Calculated properties

compound  space group  method  result  lab value
orthorhombic NdGaO3  -  SCAN  lattice parameter a 5.513 Å; unit cell dimension b 7.715 Å; unit cell dimension c 5.426 Å  a = 3.841 Å (perovskite, pseudocubic lattice parameter, on the paper's own axes)
tetragonal EuIrGe3  I4mm  optB88-vdW  lattice parameter a 4.469 Å; unit cell dimension c 10.093 Å  a = 4.43, c = 10.041 Å (tetragonal BaNiSn3-type, powder XRD)
hexagonal Laves phase ScFe2  P63/mmc  PBE+D3  lattice parameter a 4.848 Å; unit cell dimension c 7.957 Å  a = 4.974, c = 8.135 Å (300 K, powder XRD)
beta-CdTeO3  -  r2SCAN+D3  lattice parameter a 7.414 Å; unit cell dimension b 14.496 Å; unit cell dimension c 11.018 Å  a = 7.458, b = 14.522, c = 11.046 Å (293 K, diffraction, on the paper's own axes)